C6H8KN5O2 (C2/c): theory against experiment

Volume
- calculated, r2SCAN+rVV10: 10.57 Å³/atom
- measured: 11.26 Å³/atom (298 K, diffraction)